Q: What does G0W0+BSE give for GaTaO4 [Cmmm]?
A: The binding energy of the first direct exciton is 0.458 eV and the refractive index n at 589 nm with electron-hole interaction is 2.237.

Task: estimate the r²SCAN result for tetragonal Cd2OTe [I-42d] (ε_biax = -1.5% in the (001) plane) (remark: doubtful: the gap is so narrow that the bands may be crossed or inverted).
Answer: computed electronic band gap 0.08 eV

Q: What does rigid-ion Morse (force field) give for post-perovskite MgSiO3 (+3.38% shear, axes [010] and [100]) (remark: without LO-TO splitting)?
A: The ω_max(Γ) is 936 cm⁻¹.
As measured, unstrained MgSiO3 (R-3) has a highest zone-centre phonon of 802 cm⁻¹ (powder, 293 K, Raman spectroscopy).

Q: What does GGA-PBEsol give for monoclinic Ba2SrCaO4 [P2/m] (+5.4% shear, axes [100] and [010]) (remark: without LO-TO splitting)?
A: The ω_max(Γ) is 433 cm⁻¹.

Q: What does SevenNet-0 (machine-learned potential) give for C15 NbCo2 (under uniaxial strain of +3% in the [111] direction)?
A: The lowest zone-center optical phonon frequency (negative if imaginary) is 43.21 cm⁻¹.

Task: estimate the PBE0 result for trigonal SrPtWO6 [P312].
Answer: computed min. direct gap 4.246 eV

Q: What does WC give for tetragonal KNaO [P4/nmm]?
A: The average volume per atom is 16.4 Å³ per atom.

Task: estimate the GGA-PBEsol result for 3R-AgInO2 (under uniaxial strain of -3% in the [11-20] direction).
Answer: computed electronic band gap 0.21 eV
As measured, unstrained AgInO2 (R-3m) has a band gap of 2.0 eV.

Task: estimate the DSH result for B2PAs [P-4m2].
Answer: computed min. direct gap 2.010 eV

Task: estimate the r2SCAN+D3(BJ) result for γ-InSe (+3% shear, axes [1-100] and [0001]).
Answer: energy relative to the unstrained structure 0.850 meV/atom and shear stress component 0.319 GPa

Task: estimate the r²SCAN result for hexagonal SnZnSe2 [P63mc] (at the lattice parameters of SnZnS2) (remark: doubtful: so small a gap may close between the k-points).
Answer: computed electronic band gap 0.04 eV

Task: estimate the PET-MAD-S 1.6 (machine-learned potential) result for orthorhombic Pd5PtAg2 [Immm].
Answer: heat of formation -0.05 eV per atom

Task: estimate the GGA-PBEsol result for trigonal In2B4As3Bi3 [P3m1].
Answer: VRH shear modulus G 40.16 GPa, isotropic Young's modulus in the Voigt–Reuss–Hill (VRH) scheme 101.4 GPa, C11 124.4 GPa, C12 40.30 GPa, C13 37.25 GPa and C33 164.7 GPa

Task: estimate the optPBE-vdW result for Cs2Be2BrCl5 [Cm].
Answer: ΔE_mix vs. C2/m CsBeCl3 and C2/m CsBeBr3 3.977 meV/atom

Task: estimate the HSE result for monoclinic AlGaTe3 [Cc] (ε_biax = +2% in the (100) plane).
Answer: longest Te–neighbour distance in the first coordination sphere 2.697 Å

Task: estimate the HSE result for tetragonal SrCa2LaNi [P4/mmm] (under biaxial strain of -2.25% in the (100) plane, other dimensions fixed).
Answer: N(E) within ~0.2 eV of E_F 0.532 states/eV per atom, energy relative to the unstrained structure 9.100 meV/atom and half-trace of the in-plane stress tensor (compression negative) -1.834 GPa

Q: What does mBEEF give for orthorhombic TaVGe2Si2 [Amm2]?
A: The N(E) within ~0.2 eV of E_F is 0.347 states/eV per atom.

Task: estimate the r²SCAN result for rhombohedral CaIn2SnO6 [R3] (ε_biax = +1.5% in the (10-10) plane).
Answer: computed electronic band gap 2.28 eV

Task: estimate the MACE-MPA-0 (machine-learned potential) result for orthorhombic Ca2InPN4 [Pmn21].
Answer: heat of formation -0.75 eV per atom

Task: estimate the GW (G₀W₀@r2SCAN) result for triclinic BaAg2GeSSe3 [P1] (under uniaxial strain of +1% in the [100] direction).
Answer: computed min. direct gap 1.588 eV

Task: estimate the r²SCAN result for MgCo3Al2 [P4/mmm].
Answer: electron-phonon resistivity at 300 K 3.7 micro-ohm cm

Task: estimate the r²SCAN result for tetragonal CuAl [P4mm].
Answer: N(E) within ~0.2 eV of E_F 0.289 states/eV per atom

Task: estimate the GGA-PBEsol result for BaPt3P [P4mm].
Answer: N(E) within ~0.2 eV of E_F 0.609 states/eV per atom, VRH shear modulus G 40.13 GPa, isotropic Young's modulus in the Voigt–Reuss–Hill (VRH) scheme 109.6 GPa, C11 173.0 GPa, C12 91.40 GPa and C13 130.6 GPa

Task: estimate the GGA-PBEsol result for tetragonal MoAgZn2 [P4/mmm] (remark: without LO-TO splitting).
Answer: ω_max(Γ) 232 cm⁻¹

Task: estimate the PET-OMat-S+D3(BJ) (machine-learned potential) result for orthorhombic GaAl2P3 [Imm2] (under uniaxial strain of +2% in the [100] direction).
Answer: isotropic average of the lattice thermal conductivity tensor at 300 K 39.94 W/(m K) and average κ_L at 300 K (isotopically pure) 40.82 W/(m K)

Task: estimate the r²SCAN result for rhombohedral NaLi2AsBr6 [R-3].
Answer: mass density 3.631 g/cm3, average nearest-neighbour interatomic distance 2.696 Å, cell length a 6.743 Å, length of lattice vector c 20.60 Å and mean Na-site bond distance (CN = 6) 2.972 Å

Q: What does HSE06+BSE give for tetragonal Mg5S4Te [I-4]?
A: The refractive index n at 589 nm with electron-hole interaction is 2.341.

Q: What does vdW-DF2 give for tetragonal Ag2HgSnS4 [I-42m] (under uniaxial strain of -0.5% in the [001] direction)?
A: The average volume per atom is 27.8 Å³ per atom.

Q: What does r²SCAN give for orthorhombic BaLi3 [Pmmm]?
A: The heat of formation is 0.04 eV per atom.

Task: estimate the OFR2 result for tetragonal MnV2 [I41/amd] (remark: doubtful).
Answer: net spin moment 0.52 μB per atom

Task: estimate the HSE result for cubic CuPbSb [P213].
Answer: N(E) within ~0.4 eV of E_F 0.414 states/eV per atom, C11 47.07 GPa, C12 40.22 GPa, C44 -5.45 GPa and maximum zone-centre phonon frequency ω_max of the modelled cell 179.0 cm⁻¹

Task: estimate the MACE-MPA-0 (machine-learned potential) result for hexagonal Ta4N2PAs [P-6m2].
Answer: VRH shear modulus G 92.59 GPa, isotropic Young's modulus in the Voigt–Reuss–Hill (VRH) scheme 248.9 GPa, C11 348.9 GPa, C12 184.8 GPa, C13 245.0 GPa and C33 374.2 GPa